Computed values

monoclinic ZnWO$_{4}$ (010) (P2/c, no. 13), terminated by 2 O over Zn, from the bulk band edges | DFT (r2SCAN) | ionization energy: 7.37 eV
orthorhombic Ba$_{6}$Mg$_{7}$F$_{26}$ (001) (Immm, no. 71), terminated by Mg over 4 F and 3 Ba, from the bulk band edges | DFT (r2SCAN) | ionization energy: 8.28 eV
pyrite-type SnO$_{2}$ (111), terminated by 3 O over Sn$_{4}$O$_{2}$, from the bulk band edges | hybrid DFT (HSE06) | ionization energy: 9.25 eV; vs experiment: SnO2 (rutile, P42/mnm): ionisation energy = 8.5 eV
orthorhombic SrTi$_{2}$O$_{5}$ (001) (Cmcm, no. 63), terminated by a half layer of SrO over O, from the bulk band edges | hybrid DFT (HSE06) | ionization energy: 5.70 eV
rhombohedral Ba$_{6}$SnNb$_{4}$O$_{18}$ (10$\bar{1}$7) (R$\bar{3}$m, no. 166), terminated by a half layer of O over Sn, from the bulk band edges | hybrid DFT (HSE06) | ionization energy: 6.72 eV
rhombohedral LiSbS$_{2}$ (4$\bar{1}$$\bar{3}$2) (R$\bar{3}$, no. 148), terminated by a half layer of Li$_{6}$Sb$_{6}$S$_{10}$ over S, from the bulk band edges | hybrid DFT (HSE06) | ionization energy: 6.20 eV
defect chalcopyrite ZnGa$_{2}$Se$_{4}$ (110), terminated by a half layer of GaSe$_{2}$ over Se, from the bulk band edges | hybrid DFT (HSE06) | ionization energy: 6.81 eV
hexagonal WMo$_{3}$S$_{8}$ (0001) (P$\bar{6}$m2, no. 187), terminated by S over W, from the bulk band edges | hybrid DFT (HSE06) | ionization energy: 5.60 eV
hexagonal La(CO$_{3}$)F (10$\bar{1}$0) (P$\bar{6}$2m, no. 189), terminated by O over C, from the bulk band edges | hybrid DFT (HSE06) | ionization energy: 7.08 eV
Sr6YGa(BO3)6 (R-3), (31-42) surface, ending in Sr (out of Sr3B3O4) over O, half a plane of O, half a plane of O, Sr2B3O4 (out of Sr3B3O4) and 2 O, from the bulk band edges | DFT (r2SCAN) | ionization energy: 5.81 eV
rhombohedral PbSnTe$_{2}$ (0001) (R$\bar{3}$m, no. 166), terminated by a half layer of Sn over Te, from the bulk band edges | hybrid DFT (HSE06) | ionization energy: 4.34 eV
YIrO4 (P21/c), (10-1) surface, ending in 2 O over O, from the bulk band edges | hybrid DFT (HSE06) | ionization energy: 6.71 eV
CsNaMoO4·2H2O (P212121), (001) surface, ending in Na over O, from the bulk band edges | DFT (r2SCAN) | ionization energy: 6.54 eV
hexagonal Li$_{8}$SiO$_{6}$ (11$\bar{2}$0) (P6$_{3}$cm, no. 185), terminated by O over 3 Li (out of Li$_{3}$O) and Li$_{2}$O$_{2}$, from the bulk band edges | hybrid DFT (HSE06) | ionization energy: 6.10 eV
tetragonal Ba$_{3}$Zr$_{2}$S$_{7}$ (100) (I4/mmm, no. 139), terminated by Ba$_{3}$Zr$_{2}$S$_{7}$ over Ba$_{3}$Zr$_{2}$S$_{7}$, from the bulk band edges | r2SCAN+rVV10 | ionization energy: 4.96 eV
trigonal CdZnSe$_{2}$ (10$\bar{1}$0) (P3m1, no. 156), terminated by CdSe over ZnSe, from the bulk band edges | r2SCAN+rVV10 | ionization energy: 5.69 eV
cubic In$_{3}$AlAs$_{4}$ (210) (P$\bar{4}$3m, no. 215), terminated by As over 2 In, from the bulk band edges | hybrid DFT (HSE06) | ionization energy: 4.88 eV
Al4SbAs3 (P-43m), (110) surface, ending in Al2As2 over Al2SbAs, from the bulk band edges | hybrid DFT (HSE06) | ionization energy: 5.49 eV
KSrPO4 (Pnma), (210) surface, ending in O over O, from the bulk band edges | hybrid DFT (HSE06) | ionization energy: 7.20 eV
monoclinic LaBiO$_{4}$ (010) (C2/c, no. 15), terminated by 2 O over La, from the bulk band edges | DFT (r2SCAN) | ionization energy: 7.39 eV
cubic LaCrO$_{3}$ (211) (Pm$\bar{3}$m, no. 221), terminated by a half layer of O over LaCrO, from the bulk band edges | hybrid DFT (HSE06) | ionization energy: 6.03 eV
scheelite-type BaWO$_{4}$ (101) (I4$_{1}$/a, no. 88), terminated by Ba over O, from the bulk band edges | hybrid DFT (HSE06) | ionization energy: 6.66 eV
Ge5Si11 (Cm), (100) surface, ending in Ge2Si2 over GeSi3 and GeSi3, from the bulk band edges | hybrid DFT (HSE06) | ionization energy: 5.07 eV
orthorhombic AgGaTeSe (110) (I2$_{1}$2$_{1}$2$_{1}$, no. 24), terminated by Se over AgGa, from the bulk band edges | hybrid DFT (HSE06) | ionization energy: 5.79 eV
cubic Tm$_{2}$MgSe$_{4}$ (111) (Fd$\bar{3}$m, no. 227), terminated by a half layer of Tm over Mg, from the bulk band edges | r2SCAN+rVV10 (remark: 4f levels left out) | ionization energy: 5.25 eV
TeSeO4 (Cc), (150) surface, ending in Se over O, from the bulk band edges | hybrid DFT (HSE06) | ionization energy: 7.41 eV
monoclinic Bi$_{2}$WO$_{6}$ (20$\bar{1}$) (C2/m, no. 12), terminated by O over O and Bi, from the bulk band edges | hybrid DFT (HSE06) | ionization energy: 7.48 eV
monoclinic Ga$_{7}$BN$_{8}$ (021) (Cm, no. 8), terminated by Ga$_{3}$BN$_{4}$ over Ga$_{4}$N$_{3}$, from the bulk band edges | hybrid DFT (HSE06) | ionization energy: 6.57 eV
triclinic FeC$_{6}$H$_{2}$O$_{4}$N$_{2}$·2H$_{2}$O (010) (P$\bar{1}$, no. 2), terminated by H over O, H and O, from the bulk band edges | hybrid DFT (HSE06) | ionization energy: 5.46 eV
triclinic Ba$_{3}$SrMo$_{4}$O$_{16}$ (001) (P1, no. 1), terminated by Ba over O and O, from the bulk band edges | hybrid DFT (HSE06) | ionization energy: 6.55 eV
monoclinic K$_{3}$Ta$_{2}$S$_{11}$ (100) (C2/c, no. 15), terminated by K over S and S, from the bulk band edges | r2SCAN+rVV10 | ionization energy: 4.70 eV
Ba2CoGe2O7 (P-421m), (110) surface, ending in GeO over 2 O, from the bulk band edges | hybrid DFT (HSE06) | ionization energy: 6.15 eV